| Crystal | Symmetry | Case | Theory | Result | lab value |
|---|---|---|---|---|---|
| VMo3B4 | P-1 | - | PET-OMAD-S (machine-learned potential) | transverse elastic wave velocity in the polycrystal 4.530 km/s; elastic-constant Debye temperature TD 698.0 K | - |
| RbF | Fm-3m | fixed CsF cell | DFT (PBEsol) | εs 18 | unstrained RbF (NaCl structure, Fm-3m): static permittivity = 6.59 (350 K) |
| VPtS3Se | Pm | fixed SnPtS3Se cell | r²SCAN+rVV10 | electronic density of states near the Fermi level (within about 0.2 eV) 0.496 states/eV per atom; spin polarization P close to the Fermi level 60.52 %; maximum local spin moment 1.437 μ_B | - |
| Pt8Ge | I4/mmm | - | PET-OMat-S (machine-learned potential) | lowest optical phonon frequency at Γ (imaginary shown as negative) 52.35 cm^-1 | - |
| Pt6Al8Si | R-3 | - | DFT (r2SCAN) | electronic density of states near the Fermi level (within about 0.4 eV) 0.170 states/eV per atom | - |
| MnFe2Al | I4/mmm | - | AM05+SOC | net spin moment 0.0 μB/atom | MnFe2Al (Fm-3m): saturation moment per atom = 0.33 μB (spontaneous magnetisation) |
| CaRhCl6 | R-3 | - | DFT (PBEsol) | formation enthalpy -1.2 eV/atom | - |
| Na2BePbP2 | P3m1 | - | DFT (PBEsol) | K0 38 GPa | - |